Calculated properties

Sr$_{2}$Cs$_{2}$BrCl$_{5}$ (space group I4/mmm) by SevenNet-0 (machine-learned potential) → compression modulus 20 GPa
ZrCoAs (space group F-43m) by SevenNet-0 (machine-learned potential) → compression modulus 144 GPa
Ir2P (space group Fm-3m) by DFT (LDA) → compression modulus 327 GPa [experimental value: bulk modulus = 306 GPa (cubic anti-fluorite (CaF2-type), 300 K, synchrotron powder XRD in diamond anvil cell)]
PtNi3SiGe3 (space group Pm) by PET-OMat-S (machine-learned potential) → compression modulus 139 GPa
GaMg$_{3}$As (space group Pm-3m) by RPBE → compression modulus 33 GPa
diamond-cubic Ge by SevenNet-0 (machine-learned potential) → compression modulus 43 GPa [experimental value: bulk modulus = 77 GPa (diamond cubic)]
LaBiSc2O6 (space group P-3m1) by MACE-MPA-0 (machine-learned potential) → compression modulus 132 GPa
CoMnBa$_{2}$O$_{6}$ (space group P4/mmm) by MACE-MPA-0 (machine-learned potential) → compression modulus 82 GPa